compound  symmetry  case  method  remark  result  experimental value
Zn2PBr  P3m1  -  PBE+D3(BJ)  -  volume per atom 23 A^3/atom  -
orthorhombic Zr2HfCN2  Immm  neutral vacancy on the nitrogen sublattice, supercell of 30 atoms  DFT-PBE  -  density of states N(E) averaged over approximately E_F ± 0.4 eV 0.273 states/eV per atom  -
rhombohedral ZnHgS2  R3m  -  DFT-PBE  -  lattice parameter along the a axis 4.029 Å; cell length c 19.99 Å  -
orthorhombic NbTa2Si6  C222  (001)-oriented surface, 19.8 Å thin film  DFT-r2SCAN  doubtful: it includes the strain energy of another functional's geometry  surface formation energy 2.6 J/m2  -
rutile HfO2  P42/mnm  (001) surface, 6.4 Å film  HSE06@PBE  -  calculated E_g 5.8 eV  bulk HfO2 (phase not stated): band gap = 6.0 eV
hafnium diboride (HfB2)  -  (11-20)-oriented film, slab thickness of about 8 Å  WC  -  density of states N(E) averaged over approximately E_F ± 0.2 eV 0.443 states/eV per atom  -
monoclinic GaIn3N2As2  Pm  -  DFT-PBE  -  density of states N(E) averaged over approximately E_F ± 0.4 eV 0.145 states/eV per atom; In2NAs–Ga2NAs mixing energy (Pmn21 endmembers as reference) 46.08 meV per atom  -
cubic InAg4Y  F-43m  neutral silver-on-yttrium antisite defect, supercell of 24 atoms  DFT (LDA)  -  mean radial displacement of the defect's first coordination shell (positive outward) -0.049 Å; displacement d_max of the most displaced host atom 0.271 Å  -
zincblende gallium(III) antimonide  F-43m  (110)-oriented surface, 8.6 Å thin film  SCAN  -  ionization energy 4.6 eV  ionisation energy = 4.91 eV ((110) face)
Cs2NaGaCl6  R-3m  -  DFT-PBEsol  -  crystal density 3.422 g/cm3; average distance from each atom to its closest neighbor 2.660 Å; lattice parameter along the a axis 7.238 Å; cell length c 36.66 Å; average bond length from Na to its 6 closest atoms 2.704 Å  -
B2PN  -  freestanding sheet  MACE-MPA-0 (machine-learned potential)  -  max. Γ phonon freq. (computed cell) 956.1 1/cm  -
monoclinic SnPbO2  P2_1/m  -  DFT-PBE  doubtful: it includes the strain energy of another functional's geometry  formation energy -1.1 eV atom⁻¹  -